{"compound": "As2 Cr1 Cu1 S6", "space_group": "P21/c", "method": "r2SCAN+rVV10", "formation energy [eV/atom]": -0.30}
{"compound": "Cd2 Te3 Zn1", "space_group": "Cc", "method": "r2SCAN+rVV10", "formation energy [eV/atom]": -0.52}
{"compound": "Hf2 Sb3 Te1", "space_group": "Pnnm", "method": "DFT (r2SCAN)", "formation energy [eV/atom]": -0.49}
{"compound": "Mo2 Nb2 W3", "space_group": "R-3m", "method": "DFT (r2SCAN)", "formation energy [eV/atom]": -0.09}
{"compound": "Bi5 La3 Mg1", "space_group": "P63/mcm", "method": "r2SCAN+rVV10", "formation energy [eV/atom]": -0.90}
{"compound": "Ca12 In48 Pd6 Zn1", "space_group": "Cmmm", "system": "non-spin-polarized", "method": "DFT (r2SCAN)", "formation energy [eV/atom]": -0.42}
{"compound": "Ca1 Zn1", "space_group": "Pm-3m", "method": "r2SCAN+rVV10", "formation energy [eV/atom]": -0.22}
{"compound": "Cd2Ti3O8", "space_group": "C2/m", "method": "DFT (r2SCAN)", "formation energy [eV/atom]": -2.73}
{"compound": "Na2O2·8H2O", "space_group": "C2/c", "method": "DFT (r2SCAN)", "formation energy [eV/atom]": -1.09}
{"compound": "O6 Ti1 Zr2", "space_group": "Pbcn", "method": "DFT (r2SCAN)", "formation energy [eV/atom]": -3.59}
{"compound": "Ba3 O7 Sn2", "space_group": "I4/mmm", "method": "hybrid DFT (HSE06)", "formation energy [eV/atom]": -2.34}
{"compound": "α-Ga2O3", "space_group": "R-3c", "method": "r2SCAN+rVV10", "formation energy [eV/atom]": -2.14, "experimental value": "Ga2O3 (monoclinic, C2/m): formation enthalpy = -1089.1 kJ/mol (298 K)"}
{"compound": "Bi3 O2 S3", "space_group": "I4/mmm", "method": "r2SCAN+rVV10", "formation energy [eV/atom]": -0.84}
{"compound": "La1 Ni10 Y1", "space_group": "Pmmm", "method": "DFT (r2SCAN)", "formation energy [eV/atom]": -0.26}
{"compound": "chalcopyrite zinc tin arsenide", "method": "HSE06+D3", "formation energy [eV/atom]": -0.22, "experimental value": "formation enthalpy = -58.6 kJ/mol, or -0.152 eV/atom"}
{"compound": "Ga2 Ge1 Li2 S6", "space_group": "Fdd2", "method": "DFT (r2SCAN)", "formation energy [eV/atom]": -0.94}
{"compound": "Ga16SbAs11P4", "space_group": "I-42m", "method": "r2SCANh", "formation energy [eV/atom]": -0.47}
{"compound": "B2 Dy3 Fe2 N3", "space_group": "I4/mmm", "system": "non-spin-polarized", "method": "DFT (r2SCAN)", "formation energy [eV/atom]": -1.20}
{"compound": "RuTeSe", "space_group": "P213", "method": "r2SCAN+rVV10", "formation energy [eV/atom]": -0.47}
{"compound": "Cd3BeTe4", "space_group": "I-42m", "method": "r2SCAN+rVV10", "formation energy [eV/atom]": -0.49}
{"compound": "magnesium niobate", "space_group": "P42/mnm", "method": "r2SCAN+rVV10", "formation energy [eV/atom]": -3.00, "experimental value": "MgNb2O6 (Pbcn): formation enthalpy = -2576 kJ/mol, or -2.966 eV/atom (powder, DSC heat of reaction of MgO with Nb2O5)"}
{"compound": "Au31 Cu1 S16", "space_group": "R-3m", "method": "B3LYP", "formation energy [eV/atom]": -0.28}
{"compound": "Ga1 Ti8 W56", "space_group": "R3m", "system": "non-spin-polarized", "method": "DFT (r2SCAN)", "formation energy [eV/atom]": 0.06}
{"compound": "Ce1 Cu6 Si2", "space_group": "P4/mmm", "method": "DFT (r2SCAN)", "formation energy [eV/atom]": -0.29}